DFT (PBE) predicts that diamond cubic Si has a shear modulus (Hill average) of 62.12 GPa, a Young's modulus (Hill average) of 151.1 GPa, an elastic constant C11 of 152.5 GPa, an elastic constant C12 of 56.69 GPa and an elastic constant C44 of 73.89 GPa. When Si (Fd-3m) is measured, the shear modulus is 66.5 GPa, the Young's modulus is 169 GPa (along cantilever length), the C11 is 165.7 GPa (single crystal, 298 K, adiabatic), the C12 is 64 GPa (cubic, single crystal, 298 K, adiabatic) and the C44 is 79.6 GPa (cubic, single crystal, 298 K).
SevenNet-0 (machine-learned potential) predicts that CaOsO2Se (P4/mmm) has a volume of 16.1 Å³/atom.
AM05 predicts that LiCaCu4 intermetallic (#65) (+1.5% biaxial strain in the (100) plane) has a volume of 15.5 Å³/atom.
HSE06@PBE predicts that the zirconium tungsten oxide ZrWO5 (#107) has a theoretical smallest direct gap of 3.164 eV.
DFT (PBE) predicts that NiAl intermetallic (#198) has a volume of 12.4 Å³/atom. In experiments on NiAl (Pm-3m), the volume is 11.96 Å³/atom (diffraction).
vdW-DF-cx gives 2H-Se2W (+3% uniaxial strain along [11-20], other dimensions held) a theoretical band gap of 0.86 eV. When unstrained Se2W (2H, P63/mmc) is measured, the band gap is 1.3 eV (time-resolved ARPES).
Stillinger-Weber (force field) predicts that CdHgTe2 (P-4m2) (at 1 GPa) (remark: without LO-TO splitting) has a highest zone-center phonon of 198 cm-1.
MACE-MPA-0 (machine-learned potential) predicts that the tantalum chromium carbide TaCrC2 (#166) has a shear modulus (Hill average) of 154.1 GPa, a Young's modulus (Hill average) of 390.5 GPa, an elastic constant C11 of 465.6 GPa, an elastic constant C12 of 162.9 GPa, an elastic constant C13 of 187.1 GPa and an elastic constant C33 of 515.4 GPa.
GW (G0W0@PBE) predicts that the tin tungsten oxide SnWO5 (#6) has a theoretical smallest direct gap of 2.241 eV.
Stillinger-Weber (force field) gives the mercury sulfide HgS (#186) a volume of 25.1 Å³/atom. Experiment gives HgS (F-43m) a volume of 25.05 Å³/atom (diffraction).
DFT-LDA predicts that C3Si2 (#119) (+2.4% uniaxial strain along [001]) has a volume of 9.3 Å³/atom.
DFT (r2SCAN) gives GeNi3Pd3Si2 (#174) (at 16 GPa) a volume of 12.0 Å³/atom.
DFT (PBEsol) gives L10 AuCu (P4/mmm) (+1% biaxial strain in the (001) plane, other dimensions held) a density of states within about 0.2 eV of the Fermi level of 0.300 states/eV per atom and a mean in-plane stress, positive in tension of 3.486 GPa.
DFT (r2SCAN) predicts that BInP2 (#160) (-3.6% biaxial strain in the (0001) plane) has a density of states within about 0.2 eV of the Fermi level of 0.174 states/eV per atom and a mean Fermi velocity of 4.227 10⁵ m/s.
DFT (PBE) predicts that the tantalum oxide Ta2O5 (#59) (+0.5% biaxial strain in the (100) plane) has a theoretical smallest direct gap of 2.984 eV. Measurements on unstrained Ta2O5 (Amm2) find a band gap of 4.0 eV (powder, diffuse reflectance).
DFT (PBE) gives the lutetium gallium aluminum oxide Lu2GaAlO6 (#146) an electron effective mass of 0.38 m_e.
PET-OMAD-S+D3(BJ) (machine-learned potential) gives AsClMg2 (#160) (remark: doubtful: it relaxed to a cell whose proportions differ from the given one's by over 8%) an elastic constant C44 of 13.07 GPa, a Poisson's ratio (Hill average) of 0.386, a longitudinal speed of sound in a polycrystal of 3.928 km/s, a transverse speed of sound in a polycrystal of 1.692 km/s and an elastic Debye temperature of 196.9 K.
DFT-LDA predicts that NbW intermetallic (#166) has a density of states within about 0.2 eV of the Fermi level of 1.109 states/eV per atom and an energy relative to the Cmmm structure of 504.4 meV/atom.
DFT (PBEsol) gives AlTaO4 (C2/m) (-3.6% biaxial strain in the (001) plane) (remark: doubtful) a hole mass (harmonic mean over directions) of 2.432 m_e and an energy relative to the unstrained cell of 42.22 meV/atom.
DFT (PBEsol) gives a two-dimensional crystal of hafnium titanium selenide Hf2TiSe6 (remark: doubtful) a density of states within about 0.2 eV of the Fermi level of 0.125 states/eV per atom.
DFT (PBE) gives the nickel bromide NiBr2 (#166) (+0.8% biaxial strain in the (0001) plane) a largest spin moment on one atom of 1.406 μB. In the lab, unstrained NiBr2 (R-3m) shows an ordered moment of 2 μB (for Ni).
DFT (PBE) gives BNi6Si2 (#189) a lattice constant a of 6.131 Å, a lattice constant c of 2.858 Å, a density of 7.482 g/cm³ and a mean distance to the nearest neighbour of 2.237 Å. As measured, BNi6Si2 (P-62m) has a = 6.105, c = 2.895 Å (Fe2P type).
PBE+U gives the barium vanadium oxide Ba2V2O7 (#63) a formation energy of -2.77 eV/atom.
PBEsol+U gives FeHO2 (#2) (at 6 GPa) a magnetic moment of 0.00 μB/atom.